| Crystal | Symmetry | Case | Method | Remark | Result | experiment |
|---|---|---|---|---|---|---|
| KLiSO4 | P31c | Na substituting for Li, 1 in 6 | HSE06 hybrid DFT | - | calculated widest gap near the Fermi level 7.047 eV; calculated gap between filled and empty levels 7.047 eV | - |
| Mg2Cd2S3Se | Cmmm | neutral Cd vacancy, calculated in a cell of 32 atoms | optB88-vdW | - | calculated widest gap near the Fermi level 0.691 eV; calculated gap between filled and empty levels 0.000 eV | - |
| MgZnSiO4 | C2/m | neutral Mg vacancy (site 1 of 2), calculated in a cell of 28 atoms | r2SCANh | - | calculated widest gap near the Fermi level 4.267 eV; net spin moment of the cell 2 μB; largest spin moment on one atom 0.259 μB | - |
| In3Ga4AlN8 | R3m | - | HSE06 hybrid DFT | - | calculated widest gap near the Fermi level 1.353 eV; calculated gap between filled and empty levels 1.353 eV | - |
| In4GaAl2As7 | Cm | - | HSE06 hybrid DFT | - | calculated widest gap near the Fermi level 1.056 eV; calculated gap between filled and empty levels 1.056 eV | - |
| potassium niobate | Pm | Hf-for-K substitution, sublattice concentration 1/6 | DD-r2SCANH | - | calculated widest gap near the Fermi level 3.829 eV; calculated gap between filled and empty levels 0.000 eV | - |
| Ag2GeSeTe2 | Cm | - | HSE06 hybrid DFT | - | calculated widest gap near the Fermi level 0.623 eV; calculated gap between filled and empty levels 0.623 eV | - |
| Sb2AsS2 | C2/m | Zn substituting for S (3-fold site), 25% Zn | GW (G0W0@r2SCAN) | - | calculated widest gap near the Fermi level 0.512 eV; calculated gap between filled and empty levels 0.512 eV | - |
| triclinic copper tungstate | - | - | HSE06 hybrid DFT | not the ground state; doubtful | calculated widest gap near the Fermi level 2.919 eV | band gap = 2.25 eV |
| KNaTeBr6 | P312 | neutral K interstitial, 27-atom cell | DD-RSH-CAM | - | calculated widest gap near the Fermi level 2.014 eV; net spin moment of the cell 1 μB; largest spin moment on one atom 0.183 μB | - |
| wurtzite-derived magnesium germanium nitride | - | B-for-Ge substitution, sublattice concentration 1/8 | HSEsol | doubtful: the cell isn't fully relaxed | calculated widest gap near the Fermi level 2.950 eV; calculated gap between filled and empty levels 1.176 eV; net spin moment of the cell 1 μB; largest spin moment on one atom 0.345 μB | MgGeN2 (Pna21): band gap = 4.28 eV (film, optical transmittance) |
| AgZn2InS4 | I-42m | - | CAM-B3LYP+SOC | - | calculated widest gap near the Fermi level 4.844 eV; calculated gap between filled and empty levels 4.844 eV | Ag0.5In0.5ZnS2 (alloy): optical gap = 1.95 eV (solid solution of ZnS and AgInS2) |
| Pb6S5Te | C2/m | neutral S vacancy (site 2 of 3), 36-atom cell | r2SCAN meta-GGA | - | calculated widest gap near the Fermi level 0.510 eV; calculated gap between filled and empty levels 0.510 eV | - |
| ScBi3O6 | P21/c | neutral Sc vacancy, calculated in a cell of 40 atoms | r2SCAN meta-GGA | - | calculated widest gap near the Fermi level 1.128 eV; calculated gap between filled and empty levels 0.318 eV | - |
| B3 zinc oxide | - | Se-for-O substitution, sublattice concentration 1/16 | HSE06 hybrid DFT | - | calculated widest gap near the Fermi level 2.039 eV; calculated gap between filled and empty levels 2.039 eV | undoped ZnO (zinc blende, F-43m): band gap = 3.27 eV |
| wurtz-stannite MgCu2SiS4 | - | Pb-for-Si substitution, sublattice concentration 1/4 | DFT-LDA | doubtful | calculated widest gap near the Fermi level 0.955 eV | undoped MgCu2SiS4 (orthorhombic, Pmn21): band gap = 3.2 eV |
| Cs2La2SSe3 | P3m1 | - | DFT (PBEsol) | - | calculated widest gap near the Fermi level 2.127 eV; calculated gap between filled and empty levels 2.127 eV | - |
| MgZnIn4O8 | R3m | neutral O vacancy (next to 3 In and 1 Zn), calculated in a cell of 28 atoms | r2SCAN+D3(BJ)-ATM | - | calculated widest gap near the Fermi level 0.540 eV; calculated gap between filled and empty levels 0.540 eV | - |
| alumina | Pm | Hg-for-Al substitution (site 6 of 6), sublattice concentration 1/12 | HSE06 hybrid DFT | - | calculated widest gap near the Fermi level 3.171 eV; calculated gap between filled and empty levels 0.916 eV; net spin moment of the cell 1 μB; largest spin moment on one atom 0.231 μB | undoped Al2O3 (phase not stated): band gap = 8.8 eV |
| VSbO5 | C2/c | - | HSE06 hybrid DFT | - | calculated widest gap near the Fermi level 3.492 eV; calculated gap between filled and empty levels 3.492 eV | - |
| Pb2SeTe | Pmmn | - | r2SCAN0+SOC | - | calculated widest gap near the Fermi level 0.676 eV; calculated gap between filled and empty levels 0.676 eV | PbSe0.5Te0.5 (alloy, Fm-3m): band gap = 0.3 eV (300 K, optical gap) |
| tricalcium aluminate | I4/mmm | - | HSE06 hybrid DFT | - | calculated widest gap near the Fermi level 4.210 eV; calculated gap between filled and empty levels 4.210 eV | - |
| Cs2LiRhCl6 | P-3m1 | neutral O interstitial, calculated in a cell of 30 atoms | r2SCAN meta-GGA | - | calculated widest gap near the Fermi level 1.881 eV; calculated gap between filled and empty levels 1.881 eV | - |
| Ag3VTe4 | P-43m | Pt-for-Ag substitution, sublattice concentration 1/12 | r2SCAN+D3(BJ) | - | calculated widest gap near the Fermi level 0.455 eV; calculated gap between filled and empty levels 0.000 eV | - |
| MgHg2ZnS4 | P3m1 | Cu-for-Hg substitution (site 2 of 2), sublattice concentration 1/8 | HSE06 hybrid DFT | doubtful | calculated widest gap near the Fermi level 1.367 eV; net spin moment of the cell 0.000 μB; largest spin moment on one atom 0.000 μB | - |
| NaScAs2O7 | C2 | neutral O vacancy (site 1 of 4), calculated in a cell of 33 atoms | RS-DDH | - | calculated widest gap near the Fermi level 5.239 eV; calculated gap between filled and empty levels 5.239 eV | - |
| 2H-silver aluminate | - | In-for-Al substitution, sublattice concentration 1/8 | HSE12 | - | calculated widest gap near the Fermi level 3.158 eV; calculated gap between filled and empty levels 3.158 eV | AgAlO2 (Pna21): optical gap = 2.8 eV (give or take 0.1, at an unstated temperature, by diffuse reflectance, on a powder) |
| RaGa2SiSe6 | P1 | - | TM | - | calculated widest gap near the Fermi level 2.506 eV; calculated gap between filled and empty levels 2.506 eV | - |
| Cs2GeBr6 | Fm-3m | neutral antisite Br on the Ge sublattice, calculated in a cell of 36 atoms | HSE06 hybrid DFT | - | calculated widest gap near the Fermi level 1.027 eV; calculated gap between filled and empty levels 1.027 eV; net spin moment of the cell 1 μB; largest spin moment on one atom 0.367 μB | - |
| β-vanadium pentoxide | P21/m | Ir-for-vanadium substitution (4-fold site), sublattice concentration 1/8 | HSE06+D3(BJ) | - | calculated widest gap near the Fermi level 1.451 eV; calculated gap between filled and empty levels 1.451 eV; net spin moment of the cell 2 μB; largest spin moment on one atom 0.831 μB | undoped V2O5 (Pmmn): band gap = 2.34 eV |
| Ge7Si9 | Cm | - | HSE06 hybrid DFT | - | calculated widest gap near the Fermi level 1.026 eV; calculated gap between filled and empty levels 1.026 eV | - |
| Sb2SSe2 | R3m | - | HSE06+D3(BJ) | - | calculated widest gap near the Fermi level 0.515 eV; calculated gap between filled and empty levels 0.515 eV | Sb2SSe2 (alloy, Pnma): band gap = 1.25 eV (nanostructure, optical absorption) |